First-principles data

* GaAlO3 in R3c, #161: HSE06@PBE calculated smallest valence-to-conduction band gap at the same k-point 5.744 eV [measured: GaAlO3 (alloy, R-3c): band gap 6.45 eV (film, XPS energy-loss onset)]
* Ga3PAs2 in Imm2, (100) surface, 7.9 Å film: GGA-PBEsol calculated smallest valence-to-conduction band gap at the same k-point 1.179 eV
* fluorite CaF2, (111)-oriented surface, 18.8 Å film: DFT-LDA calculated smallest valence-to-conduction band gap at the same k-point 6.960 eV [measured: bulk CaF2 (Fm-3m): smallest direct gap 12.1 eV (far-UV reflectance)]
* monoclinic GaTe in C2/m, #12, sheet, 1 layer: DFT-LDA calculated smallest valence-to-conduction band gap at the same k-point 1.431 eV [measured: GaTe (C2/m): band gap 1.67 eV (nanostructure, 4 layers, room-temperature photoluminescence peak)]
* HfTiO4 in C2, #5: HSE calculated smallest valence-to-conduction band gap at the same k-point 4.449 eV
* Pb3SSeTe in P3m1, #156: HSE06@PBE calculated smallest valence-to-conduction band gap at the same k-point 0.943 eV
* PbF2 in Fm-3m, (111) surface, 6.8 Å film: optB88-vdW calculated smallest valence-to-conduction band gap at the same k-point 4.640 eV [measured: bulk PbF2 (CaF2 type, Fm-3m): band gap 5.0 eV (approximate)]
* zinc-blende GaP in F-43m, (110) surface, 7.7 Å film: PW91 calculated smallest valence-to-conduction band gap at the same k-point 1.830 eV [measured: bulk GaP (F-43m): smallest direct gap 2.78 eV (298 K, at zone centre)]
* wurtzite AlP in P63mc, #186, (11-20)-oriented surface, 9.7 Å film: r2SCAN+D3(BJ) calculated smallest valence-to-conduction band gap at the same k-point 2.249 eV [measured: bulk AlP (zincblende, F-43m): smallest direct gap 3.62 eV (300 K, excitonic gap, photoluminescence)]
* rutile GeO2 in P42/mnm: PBEsol+D3(BJ) calculated smallest valence-to-conduction band gap at the same k-point 1.640 eV [measured: band gap 4.68 eV (rutile, 10 K, optical absorption)]
* fluorite-type BaCl2, (111)-oriented surface, 12.8 Å film: PBE0@PBE calculated smallest valence-to-conduction band gap at the same k-point 7.466 eV
* MgCd2Zn2Te5 in R3m, #160, (11-20)-oriented surface, 8.9 Å film: DFT-LDA calculated smallest valence-to-conduction band gap at the same k-point 1.788 eV
* GeSi5 in Imm2, (010) surface, 5.8 Å film, hydrogen-capped: GLLB-SC calculated smallest valence-to-conduction band gap at the same k-point 2.308 eV
* In2GaN3 in Cmc21: HSE06@PBE calculated smallest valence-to-conduction band gap at the same k-point 1.088 eV
* Bi3SbTe6 in Pm: PBEsol+D3(BJ) (remark: doubtful: the gap is so narrow that the bands may be crossed or inverted) calculated smallest valence-to-conduction band gap at the same k-point 0.106 eV
* In3Ga3Sb2As4 in Cm, (010) surface, 6.4 Å film: PBEsol0 calculated smallest valence-to-conduction band gap at the same k-point 1.597 eV